crystal & symmetry & theory & estimated Stokes shift for trivalent cerium [eV] & est. emission FWHM per band (Ce³⁺ doublet, 300 K) [meV] \\
\hline
cubic LuNaCs$_{2}$F$_{6}$ & No. 225 & an estimate of Ce³⁺'s light (PBEsol ΔSCF and a learned potential's force constants) & 0.16 & 160 \\
rhombohedral lanthanum lutetium oxide & No. 161 & an estimate of Ce³⁺'s light (PBEsol ΔSCF and a learned potential's force constants) & 0.70 & 334 \\